DFT results

Experimentally, MoSSe (P3m1) has an optical gap of 1.78 eV (film, 1 layer, 0 K, photoluminescence of the neutral exciton). 3R-MoSSe (space group R3m) was studied in TPSS, where its theoretical band-gap energy equals 0.65 eV.

Within PET-MAD-S 1.6 (machine-learned potential), a 2D form of Mo$_{2}$Se$_{3}$S is found to have a lowest optical phonon frequency at Γ (imaginary shown as negative) of 109.3 1/cm.

In experiments on Pd (cubic, Fm-3m) at ambient pressure, the melting point is 1825 K. Within r2SCAN meta-GGA, cubic palladium (space group Fm$\bar{3}$m) (pressure: 1.5 GPa) is found to have an electronic density of states near the Fermi level (within about 0.2 eV) of 2.055 states/eV per atom, a ⟨v$_{F}$⟩ of 2.948 10⁵ m/s and a melting temperature of 1627 K.

Within DFT-LDA, rhombohedral CrTiO$_{3}$ (space group R3c) is found to have a net magnetization of 0.40 μB per atom.

Within PET-OMAD-S (machine-learned potential), monoclinic GaB$_{3}$N$_{2}$P$_{2}$ (space group Cm) (remark: doubtful: it includes the strain energy of another functional's geometry) is found to have a heat of formation of -0.26 eV per atom.

Within GGA-PBE, MgCdZn3O5 (space group R3m) (+3% biaxial strain in the (10-10) plane) is found to have an ε$_{⊥}$ (normal to the (10$\bar{1}$0) plane) of -3.197 %.

cubic perovskite lanthanum aluminum oxide was studied in DFT-LDA (remark: without LO-TO splitting), where its highest Γ-point phonon frequency equals 702 1/cm.

Experimentally, Mg0.5Zn0.5O (alloy) has a band gap of 4.5 eV (film). tetragonal ZnMgO$_{2}$ (space group P4/mmm) (+3% biaxial strain parallel to (001)) was studied in GW (G₀W₀@PBE), where its theoretical band-gap energy equals 2.78 eV.